When CsCl-type LaZn (space group Pm-3m) is calculated with PET-MAD-S 1.6 (machine-learned potential), the ΔHf is -0.32 eV/atom. Experiment gives LaZn (Pm-3m) a formation enthalpy of -60 kJ/mol (give or take 0.053, at 298 K, by solution calorimetry in tin). We ran GLLB-SC on the (11-20) face of wurtzite gallium monophosphide (space group #186) (3.8 Å thick layer) and found that its calculated minimum direct energy gap is 3.420 eV. As measured, GaP (P63mc) has a band gap of 2.19 eV (nanostructure, film, 10 K, photoluminescence excitation). We ran DFT-PBE on BaSrNiWO6 (space group F-43m) and found that its ΔHf is -2.36 eV/atom. When the (1 0 0) face of PdCo2 (space group #71) (5.2 Å thick layer) is calculated with MEAM (force field), the γ_surf is 2.20 J/m².